{"compound": "orthorhombic ordered Sn0.5Ge0.5O2", "space_group": "Pmn21", "system": "[100] axis strained by +1.5%, remaining dimensions unchanged", "method": "GLLB-SC", "calculated lowest direct band-gap energy E_dir [eV]": 2.290}
{"compound": "Mo4SSe7", "space_group": "Pm", "system": "-0.75% biaxial strain in the (001) plane", "method": "HSE06@PBE", "calculated lowest direct band-gap energy E_dir [eV]": 1.487}
{"compound": "trigonal WSSe", "space_group": "P-3m1", "method": "GFN1-xTB (tight binding)", "calculated lowest direct band-gap energy E_dir [eV]": 2.062, "lab value": "WSSe (alloy, P63/mmc): optical gap = 1.77 eV (1 layer, micro-photoluminescence peak)"}
{"compound": "cubic LaLuAl2O6", "space_group": "Fm-3m", "method": "PBE", "calculated lowest direct band-gap energy E_dir [eV]": 3.314}
{"compound": "orthorhombic ordered Sn0.5Si0.5O2", "space_group": "Cmmm", "system": "ε_biax = +2.4% in the (001) plane", "method": "HSE06", "calculated lowest direct band-gap energy E_dir [eV]": 3.351}
{"compound": "tetragonal NaLaPb2O6", "space_group": "I-42m", "method": "PBE", "remark": "doubtful: the gap is so narrow that the bands may be crossed or inverted", "calculated lowest direct band-gap energy E_dir [eV]": 0.080}
{"compound": "ordered WS0.5Se1.5", "system": "isolated sheet, uniaxial strain of +1.6% in the sheet plane, transverse to the shortest primitive vector", "method": "HSE06@PBE", "calculated lowest direct band-gap energy E_dir [eV]": 1.964}
{"compound": "trigonal MgCdZn2O4", "space_group": "P3m1", "system": "ε_biax = +0.75% in the (0001) plane", "method": "PBE0@PBE", "calculated lowest direct band-gap energy E_dir [eV]": 2.089}